Compound, Symmetry, System, Method, Result, experiment
Mg4CuO5, I4/mmm, -, LDA, calculated E_gap 0.0 eV, -
alpha-copper(I) gallium oxide, -, "chromium substituting for copper, 14.3% Cr-doped", HSE06, calculated largest spacing between adjacent energy levels near the Fermi level 1.062 eV; calculated highest occupied to lowest unoccupied eigenvalue gap 1.062 eV; net μ_spin per cell 5 Bohr magnetons; largest local spin magnetic moment μ_spin 4.019 Bohr magnetons, "undoped CuGaO2 (R-3m): band gap 2.55 eV (powder, optical absorption)"